First-principles data

B3P2Sb [No. 36] (fixed B3P2As cell) was studied in HSE, where its calculated band gap equals 0.82 eV.
wurtzite gallium nitride [No. 186] was studied in r²SCAN (remark: without LO-TO splitting), where its highest zone-center phonon frequency equals 697 cm-1. Experiment gives it a highest zone-centre phonon of 692 cm⁻¹ (300 K, inelastic x-ray scattering).